PBE+U gives Gd4PtZn (F-43m, No. 216) a volume of 27.0 Å³/atom.
PET-OMAD-S (machine-learned potential) gives SrMg2 (Cmcm, No. 63) a volume of 30.8 Å³/atom. When SrMg2 (P63/mmc) is measured, the volume is 31.40 Å³/atom (diffraction).